Computed values

- Na5I4Cl (No. 139): r²SCAN+rVV10 V/N 30.8 Å³ per atom
- KEuI3 (No. 63): r²SCAN+rVV10 V/N 41.7 Å³ per atom
- Tl4Nd3TmS8 (No. 166): r²SCAN+rVV10 V/N 27.0 Å³ per atom
- Hf2IrGe2 (No. 12): DFT (r2SCAN) V/N 17.6 Å³ per atom
- C4H8Br2CdO4Pb2 (No. 2): r²SCAN+rVV10 V/N 13.7 Å³ per atom [measured: volume 14.27 Å³/atom (293 K, diffraction)]
- Eu5Pt2 (No. 15): DFT (r2SCAN) V/N 30.9 Å³ per atom
- PmPuO4 (No. 166): r²SCAN+U V/N 13.2 Å³ per atom
- Co4RhAl5 (No. 123): DFT (r2SCAN) V/N 11.8 Å³ per atom